| crystal | space group | case | method | remark | result | measured |
|---|---|---|---|---|---|---|
| GeSb2Se4 | R3m, No. 160 | nanosheet, 2 monolayers | HSEsol | doubtful: the step to a band edge, which was taken from another method's bands, may not hold here | theoretical energy gap 0.0 eV | - |
| PbTiO3 | P-1 | Al substituting for Pb, 1 in 8 | DFT-PBE | - | substitutional energy -1.7 eV | - |
| hcp Mg | P63/mmc, No. 194 | - | DFT-PBE | - | ρλ figure of merit for c-axis transport 8.889 10⁻¹⁶ Ω m² | - |
| ZB GaAs (110) | - | 10.1 Å thick | DFT-PBEsol | - | ionization potential 4.9 eV | ionisation energy 5.5 eV (zinc blende, single crystal, (110) face, cleaved in UHV) |
| WMo3SeTe7 | P3m1, No. 156 | - | vdW-DF-cx | doubtful: it includes the strain energy of another functional's geometry | enthalpy of formation -0.2 eV per atom | - |
| MgCdZnO3 | P21/m, No. 11 | Au atom occupying a Cd lattice site, 1-in-4 replacement | DFT-PBEsol | - | substitutional energy 3.1 eV | - |
| CdHg2Te3 (010) | Imm2, No. 44 | 13.8 Å thick | HSE06+D3(BJ) | - | EA 4.2 eV | - |
| Y2Si2O7 | P21/m, No. 11 | - | PBE0 | - | theoretical largest spacing between adjacent energy levels near the Fermi level 7.814 eV; theoretical gap between the highest occupied and lowest unoccupied levels 7.814 eV | - |
| WMoN2 | P3m1, No. 156 | - | DFT-PBEsol | - | mean density of states in a window of roughly ±0.4 eV centred on EF 0.359 states/eV per atom | - |
| HfWC | - | (11-20)-cut slab, thickness of about 8 Å, with substitution of the outermost Hf by Ta | DFT-PBE | - | nearest-neighbor distance averaged over all atoms 2.115 Å; thickness d from the bottommost to the topmost atom 6.190 Å; substituent–host nearest-neighbor distance in the film 2.108 Å | - |
| BiSbTe3 | - | neutral Bi antisite on the Sb site in a sheet, supercell of 20 atoms | DFT-PBEsol | - | EA 4.3 eV | - |
| trirutile MgTa2O6 | - | Ir atom occupying a Ta lattice site, 1-in-8 replacement | DFT-PBE | - | net magnetic moment of the simulation cell (spin only) 2 Bohr magnetons; max. atomic spin moment ms 1.102 Bohr magnetons | - |
| ThIr2Si2 | P4/nmm, No. 129 | neutral missing Ir atom (4-fold site), supercell of 30 atoms | DFT-r2SCAN | - | mean density of states in a window of roughly ±0.4 eV centred on EF 0.484 states/eV per atom | - |
| rhombohedral BaTiO3 | R3m | neutral Ba vacancy, under -1.6% of biaxial strain in the (0001) plane, 35-atom cell, from the pure elements | DFT-PBEsol | doubtful: it includes the strain energy of another functional's geometry | formation enthalpy 9.6 eV | - |
| theta-TaN | - | - | DFT-r2SCAN | - | mean density of states in a window of roughly ±0.4 eV centred on EF 0.039 states/eV per atom | - |
| VO2(R) | - | (001) slab, 7.0 Å thick | DFT-PBEsol | - | work function 4.7 eV | VO2 (P21/c): work function 4.81 eV |
| TiTaNbC3 | P3m1, No. 156 | Hf atom occupying a Ti lattice site, 1-in-4 replacement | MACE-MPA-0 (machine-learned potential) | - | substitutional energy -0.2 eV | - |
| AlHfZrNbO8 | I-4, No. 82 | - | mBJ | - | theoretical energy gap 3.8 eV | - |
| B2AsSb (11-20) | R3m, No. 160 | 3.5 Å thick | DFT (LDA) | - | EA 4.2 eV | - |
| zinc-blende CuCl (110) | - | 13.4 Å thick | DFT-PBE | doubtful: the cells may differ in a second way, such as a distortion that only some of them made, so their differences needn't come from the stated change | EA 4.0 eV | - |
| CdZn4Se5 | R3m, No. 160 | Sb atom occupying a Se lattice site (site 3 of 5), x_Sb = 6.67% | DFT-PBEsol | - | theoretical largest spacing between adjacent energy levels near the Fermi level 0.537 eV; theoretical gap between the highest occupied and lowest unoccupied levels 0.000 eV | Cd0.2Zn0.8Se (alloy, zincblende, F-43m): band gap 2.37 eV (film, 300 K, spectroscopic ellipsometry) |
| InNbS2Se2 | Pm | - | rev-vdW-DF2 | - | V/N 24 Å^3/atom | - |
| Al3AsSb2 (11-20) | P3m1, No. 156 | 10.6 Å thick | DFT-PBE | - | ionization potential 4.8 eV | - |
| Ta2NbGe6 | C222 | - | DFT-PBE | - | V/N 16 Å^3/atom | - |